Calculated properties

Compound	Space group	System	Functional	Remark	Result	measured
hafnium zirconium sulfide (HfZr<sub>3</sub>S<sub>8</sub>)	I-42m, tetragonal	-	DFT-PBE	-	hole effective mass m<sub>h</sub>* harmonically averaged over directions 0.472 m0	-
hafnium tantalum niobium oxide (HfTa<sub>2</sub>NbO<sub>8</sub>)	Imm2, orthorhombic	(100) in-plane biaxial strain of +0.8%	MACE-MPA-0 (machine-learned potential)	-	strain energy E<sub>s</sub> 2.355 meV/atom; average in-plane normal stress (+ tensile, − compressive) 3.800 GPa	-
Co<sub>6</sub>Ge<sub>5</sub>SiTi	P6mm, hexagonal	P = 10 GPa	DFT-PBEsol	-	ΔV/V -4.427 %	-
Cd<sub>3</sub>SSe<sub>3</sub>Zn	Pm, monoclinic	(001) in-plane biaxial strain of +0.8%	DFT-PBE	-	cell volume per atom 27.5 Å^3/atom	-
AsBa<sub>2</sub>Br<sub>2</sub>Cs	P-6m2, hexagonal	(0001) in-plane biaxial strain of +0.75%	DFT-PBE	-	cell volume per atom 42.6 Å^3/atom	-
gallium aluminum antimonide (GaAl<sub>2</sub>Sb<sub>3</sub>)	P3m1, trigonal	-	PET-MAD-S 1.6 (machine-learned potential)	without LO-TO splitting	highest Γ-point phonon frequency 323 cm-1	-
Br<sub>4</sub>Cd<sub>2</sub>F<sub>2</sub>Zn	P4/mmm, tetragonal	-	DFT (LDA)	doubtful	hole effective mass m<sub>h</sub>* harmonically averaged over directions 1.062 m0	-
tin carbide (Sn<sub>6</sub>C<sub>5</sub>)	C2/m, monoclinic	-	MACE-MPA-0 (machine-learned potential)	-	heat of formation 1.13 eV per atom	-
GaAlN2	P3m1	-	DFT-PBE	-	aggregate compressional wave velocity V<sub>P</sub> 8.476 km/s; speed of sound (shear waves, polycrystal) 4.909 km/s; Debye temperature Θ<sub>D</sub> from the average sound velocity 724.9 K	-
As<sub>4</sub>IKO<sub>6</sub>	P6/mmm, hexagonal	-	DFT-PBEsol	-	cell volume per atom 18.5 Å^3/atom	volume 18.35 Å³/atom (diffraction)
sodium cobalt gallium oxide (Na<sub>2</sub>CoGaO<sub>4</sub>)	C2/m, monoclinic	-	DFT (r2SCAN)	-	lowest zone-center optical phonon frequency (negative if imaginary) 187.8 cm-1	-
PdAu3	C2/m	+1.6% biaxial strain in the (100) plane	SevenNet-l3i5 (machine-learned potential)	-	strain energy E<sub>s</sub> 3.712 meV/atom; average in-plane normal stress (+ tensile, − compressive) 2.056 GPa	-
alpha-OSn	-	-	PBE+D3(BJ)	-	cell volume per atom 17.5 Å^3/atom	volume 17.46 Å³/atom (diffraction)
HfSSe	P3m1, trigonal	uniaxial strain ε = -3% along [0001]	HSE06@PBE	-	calculated bandgap 1.28 eV	-
Rh2AgCu3	Pm	-	DFT-PBEsol	-	heat of formation 0.10 eV per atom	-
Ga<sub>2</sub>SeTe	P-3m1, trigonal	-	PET-OMAD-S+D3(BJ) (machine-learned potential)	-	cell volume per atom 25.4 Å^3/atom	-